DFT results

| compound | symmetry | system | method | remark | result | experimental value |
|---|---|---|---|---|---|---|
| Y<sub>2</sub>AgCuCl<sub>8</sub> | P-4, no. 81 | - | DFT-PBE | doubtful | harmonic average of the effective mass of holes over crystal directions 9.335 m_0 | - |
| rutile ZnF2 | P42/mnm | at 2.5 GPa | DFT-PBEsol | without LO-TO splitting | highest Γ-point phonon frequency 526 cm-1 | ZnF2 (P42/mnm) at ambient pressure: highest zone-centre phonon 522 cm⁻¹ (polarized Raman scattering at room temperature) |
| Cu<sub>2</sub>GaScO<sub>4</sub> | P-3m1, no. 164 | fixed Cu<sub>2</sub>GaAlO<sub>4</sub> cell | DFT-HSE06 | - | calculated bandgap 3.07 eV | - |
| SrAg<sub>2</sub>Si<sub>2</sub> | I4/mmm, no. 139 | - | DFT-PBEsol | - | softest optical mode frequency at q = 0 (negative if unstable) 91.24 cm-1 | - |
| SbGaS<sub>2</sub>Te | Imm2, no. 44 | - | PBE0 | - | calculated direct band gap 1.045 eV | - |
| Sc3In2N5 | R-3m | - | DFT-PBE | - | lattice parameter along the a axis 3.267 angstrom; cell length c 39.38 angstrom; ρ<sub>calc</sub> 5.947 g/cm3; mean nearest-neighbor separation 2.279 angstrom | - |
| CLYC | P4/mmm, no. 123 | ordered P4/mmm structure with 67% unlike-atom pairs | PET-MAD-S 1.6 (machine-learned potential) | - | cell volume per atom 29.5 Å³/atom | Cs2LiYCl6 (Fm-3m): volume 28.82 Å³/atom (diffraction) |
| wurtzite cadmium telluride | P6<sub>3</sub>mc, no. 186 | - | DFT-PBEsol | - | cell volume per atom 34.4 Å³/atom | CdTe (F-43m): volume 34.01 Å³/atom (diffraction) |
| 2H-gallium antimonide | - | - | PW91 | - | softest optical mode frequency at q = 0 (negative if unstable) 39.79 cm-1 | - |
| LiAc<sub>4</sub>HgGe<sub>2</sub> | R-3m, no. 166 | [0001] axis strained uniaxially by +2% | PET-MAD-S 1.6 (machine-learned potential) | - | E(ε) − E(0) 1.804 meV atom⁻¹; uniaxial stress (tension positive) 0.838 GPa | - |
| CoWP | Pnma, no. 62 | [010] axis strained uniaxially by -0.5% | DFT-r2SCAN | - | density of states within about 0.4 eV of the Fermi energy 0.559 states/eV per atom; E(ε) − E(0) 0.273 meV atom⁻¹; uniaxial stress (tension positive) -1.317 GPa | - |
| Y<sub>2</sub>CNIBr | - | free-standing 2D crystal | DFT-PBEsol | - | density of states within about 0.2 eV of the Fermi energy 0.180 states/eV per atom | - |
| ordered Mg<sub>0.25</sub>Cd<sub>0.25</sub>Zn<sub>0.5</sub>S | P3m1, no. 156 | uniaxial [11-20] strain of +1.5%, laterally clamped | PBE+D3(BJ)+U | - | m<sub>e</sub>* 0.20 m_0 | - |
| Ti<sub>2</sub>TaAl<sub>5</sub> | Pmm2, no. 25 | - | revTPSS | - | density of states within about 0.2 eV of the Fermi energy 0.462 states/eV per atom | - |
| TaTiN<sub>2</sub> | P4/mmm, no. 123 | - | SCAN | doubtful | density of states within about 0.2 eV of the Fermi energy 0.390 states/eV per atom | - |
| C11b tungsten disilicide | - | - | DFT-PBE | - | ρ<sub>calc</sub> 9.714 g/cm3; mean nearest-neighbor separation 2.613 angstrom; lattice parameter along the a axis 3.229 angstrom; cell length c 7.869 angstrom; minimum W–neighbor distance d<sub>min</sub> 2.629 angstrom | density 9.87 g/cm³ (tetragonal, theoretical density), a = 3.21 Å (MoSi2 type) |
| MnP-type iron arsenide | Pnma, no. 62 | +0.75% equibiaxial strain in (100) | DFT-PBEsol | doubtful | density of states within about 0.2 eV of the Fermi energy 0.372 states/eV per atom | - |
| D022 tantalum trialuminide | - | - | DFT-PBEsol | - | (ρλ)_ab 55.58 10⁻¹⁶ Ω m²; ρ<sub>0λ</sub> along c 41.08 10⁻¹⁶ Ω m² | - |
| Ni5AuSn2 | Amm2 | - | DFT-PBEsol | - | cell volume per atom 13.4 Å³/atom | - |
| InGa<sub>2</sub>N<sub>3</sub> | I-4m2, no. 119 | uniaxial [001] strain of +2%, laterally clamped | PBE0@PBE | - | calculated direct band gap 2.274 eV | - |
| GaH<sub>2</sub>F | P4/mmm, no. 123 | - | DFT-PBE | - | density of states within about 0.2 eV of the Fermi energy 0.062 states/eV per atom; Hill shear modulus 41.15 GPa; VRH Young's modulus 102.2 GPa; c<sub>11</sub> 139.6 GPa; c<sub>12</sub> 14.22 GPa; c<sub>13</sub> 10.07 GPa | - |
| LiAg3Cl4 | P-43m | -3% biaxial strain in the (001) plane | CHGNet 0.3.0 (machine-learned potential) | - | E(ε) − E(0) 0.048 meV atom⁻¹; average in-plane stress (tensile positive) -0.050 GPa | - |
| Ba2MnAs2O8 | C2/m | - | DFT-r2SCAN | - | net magnetic moment μ 0.00 μB/atom | - |
| IrCu<sub>3</sub>Al<sub>8</sub> | C2, no. 5 | - | optB88-vdW | doubtful: it includes the strain energy of another functional's geometry | E<sub>f</sub> -0.33 eV/atom | - |